Calculations on FeCo2Rh (I-4m2) with SevenNet-l3i5 (machine-learned potential) yield a ΔEf of 0.05 eV/atom. Experiment gives unstrained HfSiO4 (I41/amd) a volume of 10.73 Å³/atom (diffraction). With PBEsol, we obtain for hafnon (HfSiO4) (+1.5% strain applied along the [110] axis) a volume per atom of 10.7 A^3/atom. Calculations on PdGe (Cmcm) with PBEsol yield a density of states within about 0.2 eV of the Fermi energy of 0.504 states/eV per atom, a modulus of rigidity (Hill average) of 29.59 GPa, a polycrystalline Young's modulus (Hill) of 83.07 GPa, a single-crystal elastic constant C11 of 156.0 GPa, a single-crystal elastic constant C12 of 137.1 GPa and a single-crystal elastic constant C13 of 123.2 GPa. Calculations on GdAu2Mg (Fm-3m) (on the lattice of GdAu2Li) with PET-OMat-S (machine-learned potential) yield a modulus of rigidity (Hill average) of 12.12 GPa, a polycrystalline Young's modulus (Hill) of 34.67 GPa, a single-crystal elastic constant C11 of 101.0 GPa, a single-crystal elastic constant C12 of 73.37 GPa, a single-crystal elastic constant C44 of 11.12 GPa and a Hill-averaged Poisson ratio of 0.430. Calculations on Au3VS3Te (R3m) with LDA yield a ΔEf of -0.30 eV/atom. Calculations on DyAgCu4 (F-43m) (+2% equibiaxial strain in (111)) with HSE06 (remark: doubtful: the cells may be in different spin or electronic states, so their differences needn't come from the stated change) yield a density of states within about 0.2 eV of the Fermi energy of 0.378 states/eV per atom, a spin polarisation of the electronic states near the Fermi level of -15.33 % and a max. atomic spin moment ms of 5.087 μ_B. In experiments on Kr (Fm-3m) at ambient pressure, the band gap is 11.59 eV. Calculations on Kr (P63/mmc) (at 4 GPa) with HSE06+D3 yield a theoretical band gap of 9.02 eV. With PBEsol+SOC, we obtain for Ti2Ru2Co2ZnAl (P-4m2) a density of states within about 0.2 eV of the Fermi energy of 0.747 states/eV per atom.